First-principles data

Q: What does HSE give for corundum-type Ta$_2$Mg$_4$O$_9$?
A: The calculated E$_g$ is 5.98 eV.

Task: estimate the r²SCAN result for Pt$_4$SrSi$_{12}$ [Im$\bar{3}$].
Answer: modulus of elasticity in shear 8.8 GPa, elastic modulus 25.9 GPa, Poisson ratio (ν) 0.47, ρ 6.77 g/cm3, bulk modulus 135 GPa and universal anisotropy index A^U 11

In experiments on Cu3O2H2F4 (P21/c), the volume is 10.08 Å³/atom (diffraction).
Task: estimate the r²SCAN result for Cu$_3$O$_2$H$_2$F$_4$ [P2$_1$/c].
Answer: volume 10.1 A^3/atom

Q: What does r²SCAN give for GaIn$_2$Au [R3m]?
A: The heat of formation is -0.10 eV atom⁻¹.

Task: estimate the r²SCAN result for PtPdMg$_2$ [Fm$\bar{3}$m].
Answer: mean atoms-in-molecules (AIM) basin volume for Mg 5.2 Å3, mean atoms-in-molecules (AIM) basin volume for Pd 23.0 Å3 and mean atoms-in-molecules (AIM) basin volume for Pt 28.7 Å3

Task: estimate the HSE result for Pt$_3$PdLa$_2$P$_4$ [P$\bar{4}$m2].
Answer: calculated band gap including spin-orbit coupling 0.00 eV

Q: What does r²SCAN give for SrPdGa6 [P4/mmm]?
A: The stiffness matrix element C$_{11}$ is 116 GPa, the stiffness matrix element C$_{12}$ is 36.2 GPa, the stiffness matrix element C$_{13}$ is 56.0 GPa, the stiffness matrix element C$_{33}$ is 127 GPa, the stiffness matrix element C$_{44}$ is 29.6 GPa and the stiffness matrix element C$_{66}$ is 25.2 GPa.

Task: estimate the r²SCAN result for LaSF [P4/nmm].
Answer: ∂E$_g$/∂p -20.8 meV/GPa, calculated dE_g/d ln V 2.05 eV, calculated rate of change of the minimum vertical gap with the natural logarithm of volume 2.05 eV and bulk modulus 98.6 GPa

Q: What does r2SCAN shifted to the HSE06 gap give for K2(HF)4(HF2)F [P21/c]?
A: The long-wavelength index of refraction is 1.33, the ε$_{inf}$ is 1.78, the index of refraction at 589 nm is 1.34, the birefringence in the long-wavelength limit is 0.018, the optical birefringence at 589 nm is 0.019 and the V-number is 130.

Task: estimate the r²SCAN result for TaO$_2$ [P2$_1$/c].
Answer: hole mass along an axis tilted 5° from [101] 0.96 m_e, hole mass along an axis tilted 5° from [10$\bar{1}$] 2.8 m_e and effective hole mass parallel to b 3.5 m_e

Task: estimate the r2SCAN+rVV10 result for CuTl$_2$KCl$_5$ [Ibam].
Answer: effective hole mass parallel to b 0.82 m_e, hole effective mass along [100] 0.86 m_e and c-axis hole effective mass 29 m_e

Q: What does r2SCAN+rVV10 give for BiAcRb$_2$Se$_4$ [P2/m]?
A: The hole effective mass along [100] is 0.54 m_e, the effective hole mass parallel to b is 3.2 m_e and the m$_h$* (⊥ ab plane) is 19 m_e.